tetragonal SrNiGe (No. 129) by DFT (PBEsol) => mean atomic volume 21.3 Å³ per atom [experiment: SrNiGe (Pnma): volume 22.71 Å³/atom (293 K, diffraction)]
RhIn2 (Cmc21), +3% uniaxial strain along [001] by DFT (r2SCAN) => mean atomic volume 22.2 Å³ per atom